Simulation summary

vdW-DF-C09 predicts that orthorhombic Y₄CuAuZn₂ (Pmm2) has a theoretical energy gap of 0.00 eV. PBEsol predicts that cubic Hf₃Pb (Pm3̄m) has a near-Fermi-level density of states (DOS, window half-width ≈ 0.2 eV) of 0.994 states/eV per atom and an average v_F of 3.108 10⁵ m/s. HSE06@PBE predicts that monoclinic HfCl₄ (P2/c) has a theoretical minimum direct energy gap of 5.437 eV. r2SCAN predicts that monoclinic Rb₄ZnCdGeSn (Cm) (Cm-type order, 67% pairs of dissimilar atoms) has a density of 3.835 g/cc, a mean NN distance of 3.132 Å, an a-axis length of 15.75 Å, a lattice constant b of 11.19 Å, a c lattice constant of 10.54 Å and a lattice parameter β (conventional cell) of 96.22 deg. PET-OMAD-S (machine-learned potential) gives monoclinic In₄GaSb₂As₃ (Cm) a frequency of the lowest Γ-point optical mode (negative values denote imaginary frequencies) of 38.04 cm-1. BEEF-vdW predicts that tetragonal BaMg₂LaMn (P4/mmm) has a formation energy per atom of 0.17 eV per atom. EAM (force field) gives cubic TiPdPb (F4̄3m) (remark: without LO-TO splitting) a highest phonon wavenumber at q = 0 (without LO–TO splitting) of 163 cm-1. PBEsol gives hexagonal Cu₂Sn (P6₃/mmc) a formation energy per atom of 0.13 eV per atom. PBEsol gives triclinic GaSeO (P1) a mean atomic volume of 16.6 Å³/atom. LAK predicts that a sheet of GaB3N2P2 (remark: doubtful) has an electron affinity χ of 3.34 eV. r2SCAN gives tetragonal Ru₂NiAl₃ (P4/mmm) a mean atomic volume of 12.8 Å³/atom. LDA predicts that orthorhombic SrSn₂Te₃ (Immm) has a harmonic mean of the directional hole effective masses of 0.112 m_e, a polycrystalline shear modulus in the Voigt-Reuss-Hill approximation of 24.35 GPa, a Young's modulus E in the Hill approximation of 62.42 GPa, an isotropic Poisson ratio (VRH) of 0.282 and a longitudinal acoustic velocity (polycrystalline average) of 3.641 km/s. PET-MAD-S 1.6 (machine-learned potential) gives HgSe (P63/mmc) a mean atomic volume of 29.7 Å³/atom. When HgSe (F-43m) is measured, the volume is 28.07 Å³/atom (diffraction). r2SCAN gives cubic W (Pm3̄n) a near-Fermi-level density of states (DOS, window half-width ≈ 0.2 eV) of 0.330 states/eV per atom, a polycrystalline shear modulus in the Voigt-Reuss-Hill approximation of 144.6 GPa, a Young's modulus E in the Hill approximation of 376.3 GPa, a C11 of 630.8 GPa, a C12 of 158.3 GPa and a C44 of 102.9 GPa. Experimentally, W (Im-3m) has a shear modulus of 152 GPa (single crystal, same in all directions). Experimentally, W (bcc, Im-3m) has a Young's modulus of 410 GPa (293 K). PBEsol predicts that tetragonal YbPd₂Pt (P4/mmm) ((001)-plane biaxial strain: +1.6%) has a near-Fermi-level density of states (DOS, window half-width ≈ 0.2 eV) of 0.913 states/eV per atom, an average v_F of 3.472 10⁵ m/s, a total energy per atom referenced to zero strain of 3.300 meV per atom and a mean in-plane stress σ_∥ (positive = tensile) of 2.169 GPa. HSE06+D3(BJ) predicts that hexagonal BrI (P6₃/mmc) (remark: doubtful: it includes the strain energy of another functional's geometry) has a formation energy per atom of 0.21 eV per atom. In the lab, BrI (Cmc21) shows a formation enthalpy of -10.5 kJ/mol (298 K).